compound, space group, system, method, remark, volume [Å³/atom], experiment
Al2GaScN4, P-42m, +1.5% biaxial strain in the (001) plane, PET-MAD-S 1.6+D3(BJ) (machine-learned potential), -, 11.7, -
SnBa2OS3, Immm, -, MACE-MPA-0 (machine-learned potential), -, 24.9, -
scheelite-type barium tungstate, I41/a, -, sX-LDA, -, 15.7, -
SnAlLu, P-6m2, -, LDA, -, 21.1, -
CdBeGeS3O, P1, +1% biaxial strain in the (010) plane, r²SCAN, -, 19.0, -
Sn3Ge2C, I-4m2, -2% uniaxial strain along [001], r²SCAN, -, 23.9, -
Mg2Hg4SeS5, Cm, -, r²SCAN, -, 25.4, -
SnPbSSe, R3m, -, N12, -, 26.6, -
ordered Rb0.75K0.25I, Cmmm, -, PET-MAD-S 1.6 (machine-learned potential), -, 49.0, -
SnMgO2, I4mm, -0.5% biaxial strain in the (100) plane, PET-OMat-S+D3(BJ) (machine-learned potential), -, 16.9, -
AsCl2Br, P1, at 8 GPa, HSE06+D3, -, 22.6, -
ordered Zn0.25Cd0.75Te, R3m, -, PET-OMAD-S+D3(BJ) (machine-learned potential), -, 31.4, -
LaVO4 (lanthanum vanadate), I41/a, started as C2/c, r²SCAN, -, 13.5, LaVO4 (P21/c): volume = 13.91 Å³/atom (diffraction)
TiRhIrIn, F-43m, -, r2SCAN+rVV10, -, 15.6, -
VSe (vanadium monoselenide), P63/mmc, -0.8% biaxial strain in the (0001) plane, LDA, not the ground state, 15.9, unstrained VSe (P63/mmc): volume = 16.59 Å³/atom (diffraction)
Hf2In2N, R-3m, -, HSE12, -, 18.6, -
Mo2ZrSi6, C222, -, HSE, -, 14.2, -
Cs2SeF2Cl4, I4/mmm, +1.5% uniaxial strain along [110], LDA, -, 24.2, -
TiSi3O8, C2/m, -, optB88-vdW, -, 8.6, -
ordered Zn0.5Cd0.5At2, P2/m, -, rev-vdW-DF2, -, 38.4, -
V2SiMoC4, P3m1, -0.5% biaxial strain in the (0001) plane, GGA-PBEsol, -, 11.3, -
ZnF2 (zinc difluoride), R-3m, -, r2SCAN+D3(BJ), -, 11.4, ZnF2 (P42/mnm): volume = 11.55 Å³/atom (diffraction)
Ga2BaAs2O7, R32, -, GGA-PBEsol, -, 17.2, -
SrAg2GaIn, Imm2, -, BEEF-vdW, -, 25.2, -
K4Pb2BiSb3, Cm, -, HSE, -, 42.8, -
FeEuGe3, I4mm, -, GGA-PBEsol, -, 17.8, -
Li3RhO4, Cmmm, -, GGA-PBEsol, not the ground state, 8.7, -
Sn8PtZn3, Pm-3m, -, vdW-DF3-opt1, -, 23.9, -
Mn6V3NbTa2, Cmmm, +2% biaxial strain in the (010) plane, GGA-PBEsol, -, 12.9, -
HgCd2SeTe2, C2, -, optPBE-vdW, -, 30.9, -
CuAgZr, I4mm, -, WC, -, 16.6, -
ThNa2Sb2, P-3m1, -, HISS+SOC, -, 31.6, -